Calculated properties

Calculations on Pd2CdZn (I4/mmm) with r2SCAN meta-GGA yield a density of 10.47 g/cm³, an energy above competing phases of 50 meV/atom, a cohesive energy of 3.17 eV/atom and a states at Fermi level of 0.21 per eV per atom.
With HSE06 hybrid DFT, we obtain for KYSiS₄ (P2₁, monoclinic) a calculated least direct gap of 3.88 eV.
Calculations on RbCrSnS₄ (Pm, monoclinic) with r2SCAN+rVV10 yield a largest atomic moment of 2.76 μB, a magnetisation of 0.00 T and a lead of parallel spins over the best other order of -21 meV per magnetic atom.
Calculations on WO₃ (P2₁/c, monoclinic) with HSE06 hybrid DFT yield a calculated band gap of 3.09 eV. In experiments on WO3 (phase not stated), the band gap is 2.7 eV (indirect, approximate).
Calculations on Pb₂SeI₂ (P3̄m1, trigonal) with r2SCAN+rVV10 (remark: without LO-TO splitting) yield a highest zone-center phonon of 136 cm-1.
With r2SCAN meta-GGA, we obtain for TaO₃ (Pm3̄m, cubic) a magnetic moment of 0.25 μB/atom.
With optB86b-vdW, we obtain for PdSe₆Br₂ (P1̄, triclinic) a density of 5.21 g/cm³ and an energy above competing phases of 26 meV/atom.
Calculations on half-Heusler TiIrAs (F-43m) with r2SCAN meta-GGA yield a formation energy of -0.97 eV/atom.
Calculations on LaTiGe3 (P63/mmc) with r2SCAN meta-GGA yield a volume of 20.4 Å³/atom.
With r2SCAN meta-GGA, we obtain for SrGa₆ (Cmmm, orthorhombic) a calculated band gap of 0.00 eV.
Calculations on A15 Nb₃Pb with r2SCAN meta-GGA yield a volume of 19.2 Å³/atom. In the lab, Nb3Pb (Pm-3n) shows a volume of 18.96 Å³/atom (diffraction).
With r2SCAN meta-GGA, we obtain for spinel Sn3N4 (Fd-3m) a formation energy of 0.08 eV/atom.
Calculations on MgCuAs (Pnma) with HSE06+D3 yield a formation energy of -0.52 eV/atom.
Calculations on CsInSbBr₇ (Cm, monoclinic) with G₀W₀@r2SCAN (with r2SCAN's spin-orbit coupling added) yield a calculated least direct gap by G0W0 with spin-orbit coupling of 4.59 eV and a calculated excess of the least direct gap over the band gap by G0W0 with spin-orbit coupling of 0.36 eV.
With r2SCAN meta-GGA, we obtain for NaBeF₃ (P2₁, monoclinic) a formation energy of -3.31 eV/atom.
With r2SCAN meta-GGA, we obtain for AgInSiTe₄ (I4̄, tetragonal) a volume of 32.5 Å³/atom.